First-principles data

Q: What does r2SCAN-L give for SrMg₂V₂O₈ (R3m)?
A: The V/N is 12 Å3/atom.

Q: What does r²SCAN give for SrTi₃O₇ (P2₁/m)?
A: The V/N is 12 Å3/atom.

Task: estimate the HSE result for CsRbAg₆Te₄ (C2/m).
Answer: V/N 40 Å3/atom

Q: What does HISS give for PuB6 (P4/mmm)?
A: The V/N is 10 Å3/atom.
When PuB6 (Pm-3m) is measured, the volume is 10.14 Å³/atom (diffraction).

Task: estimate the SCAN+rVV10 result for In5GaP3Sb3 (P3m1).
Answer: V/N 29 Å3/atom

Q: What does PET-OMat-S (machine-learned potential) give for ScAuAl (P6̄2c) ((101̄0) in-plane biaxial strain of +0.8%)?
A: The V/N is 19 Å3/atom.

Q: What does rev-vdW-DF2 give for CuS2C2O6F6 (P-1) (-1% uniaxial strain along [010])?
A: The V/N is 13 Å3/atom.
Measurements on unstrained CuS2C2O6F6 (P-1) find a volume of 13.02 Å³/atom (diffraction).

Q: What does GGA-PBEsol give for NbCo₅ (Cmmm) (spin polarisation off)?
A: The V/N is 11 Å3/atom.

Q: What does r²SCAN give for MnNi₂Al₃ (P4/mmm)?
A: The V/N is 12 Å3/atom.

Task: estimate the GGA-PBEsol result for CoRuHf3Si4 (Cm).
Answer: V/N 15 Å3/atom

Task: estimate the r²SCAN result for SnSi₇C₈ (R3m) ((0001) in-plane biaxial strain of +2%).
Answer: V/N 11 Å3/atom

Q: What does HSE give for LaAu₅ (P6/mmm)?
A: The V/N is 21 Å3/atom.